{"formula": "orthorhombic ZnNiO2", "sg": "Pmmm", "xc": "PBEsol+DMFT", "calculated bandgap [eV]": 3.09}
{"formula": "cubic MoCu", "sg": "Pm-3m", "xc": "vdW-DF3-opt1", "calculated bandgap [eV]": 0.00}
{"formula": "monoclinic ScAsO4 (scandium orthoarsenate)", "sg": "P21/c", "xc": "PBEsol0", "calculated bandgap [eV]": 4.47}
{"formula": "monoclinic AgTaO3 (silver tantalate)", "sg": "C2/m", "case": "at 3 GPa", "xc": "M08-SO", "calculated bandgap [eV]": 6.21}
{"formula": "triclinic C5H6N2O5", "sg": "P-1", "xc": "r²SCAN+D3(BJ)", "calculated bandgap [eV]": 2.78}
{"formula": "hexagonal MoIr3Co2", "sg": "P-6m2", "case": "in the unit cell of MoCu3Co2", "xc": "r2SCAN", "calculated bandgap [eV]": 0.00}
{"formula": "cotunnite-type calcium difluoride", "lab value": "CaF2 (Fm-3m): optical gap = 11.2 eV (VUV reflectance)", "xc": "LDA", "calculated bandgap [eV]": 7.98}
{"formula": "HfS", "sg": "I41md", "xc": "revM11", "remark": "doubtful", "calculated bandgap [eV]": 3.87}
{"formula": "rhombohedral TiMo2Ni", "sg": "R-3m", "xc": "vdW-DF-cx", "calculated bandgap [eV]": 0.00}
{"formula": "orthorhombic Mg5Ag6Al", "sg": "Immm", "case": "in the unit cell of Mg5Ag6In", "xc": "HSE06", "calculated bandgap [eV]": 0.00}
{"formula": "hexagonal Sc3CuSiSe7", "sg": "P63", "xc": "HSE06", "calculated bandgap [eV]": 2.16}
{"formula": "triclinic C18H4Cl4N4S4", "sg": "P-1", "xc": "r²SCAN+D3(BJ)", "calculated bandgap [eV]": 1.29}
{"formula": "Pb3Hg2S4Te", "sg": "Imm2", "xc": "HSE06", "calculated bandgap [eV]": 1.29}
{"formula": "tetragonal CsAgCdSe2", "sg": "I-4m2", "case": "in the unit cell of CsAgCdTe2", "xc": "RS-DDH", "calculated bandgap [eV]": 1.60}
{"formula": "vacancy-ordered double perovskite cesium hexabromoplatinate(IV)", "sg": "Fm-3m", "lab value": "optical gap = 1.88 eV (powder)", "xc": "PBEsol", "remark": "doubtful", "calculated bandgap [eV]": 1.27}
{"formula": "triclinic C10H22MgN4O16P4", "sg": "P-1", "case": "at 4 GPa", "xc": "r²SCANh", "calculated bandgap [eV]": 5.42}
{"formula": "orthorhombic Al4N2AsSb", "sg": "Pmm2", "case": "+2% (100) biaxial strain", "xc": "sX-LDA", "calculated bandgap [eV]": 0.00}
{"formula": "monoclinic AgCuAuI2Br2", "sg": "C2", "xc": "LDA", "calculated bandgap [eV]": 0.00}
{"formula": "In2SnAs", "sg": "P63/mmc", "xc": "HSE06", "calculated bandgap [eV]": 0.00}
{"formula": "rhombohedral Sc4RhPt2Pd", "sg": "R-3m", "xc": "r2SCAN", "calculated bandgap [eV]": 0.00}
{"formula": "triclinic HfZrPdS6", "sg": "P1", "case": "-1% (010) biaxial strain", "xc": "HSEsol", "calculated bandgap [eV]": 1.36}
{"formula": "triclinic YBrClI", "sg": "P-1", "case": "ε = +1% along [010], all other strain components zero", "xc": "HSE06+D3(BJ)", "calculated bandgap [eV]": 3.62}
{"formula": "ZrRu3N4", "sg": "Cmmm", "case": "at 3 GPa", "xc": "r2SCAN", "calculated bandgap [eV]": 0.00}
{"formula": "rhombohedral Sc3In3SnSe8", "sg": "R-3m", "xc": "HSE06", "calculated bandgap [eV]": 0.00}